CsIn3 (I-4m2): theory against experiment

### Volume
| source | value | notes |
|---|---|---|
| PET-OMAD-S (machine-learned potential) | 34.58 Å³/atom | calculated |
| r2SCAN | 35.82 Å³/atom | calculated |
| PET-MAD-S 1.6 (machine-learned potential) | 35.29 Å³/atom | calculated |
| HSE06 | 36.22 Å³/atom | calculated |
| PBEsol | 34.28 Å³/atom | calculated |
| expt. | 34.77 Å³/atom | diffraction |

### Lattice constant a
| source | value | notes |
|---|---|---|
| r2SCAN | 7.126 Å | calculated |
| HSE06 | 7.161 Å | calculated |
| PBEsol | 7.059 Å | calculated |
| expt. | 7.047 Å | diffraction |

### Lattice constant c
| source | value | notes |
|---|---|---|
| r2SCAN | 16.92 Å | calculated |
| PBEsol | 16.75 Å | calculated |
| HSE06 | 16.95 Å | calculated |
| expt. | 16.803 Å | diffraction |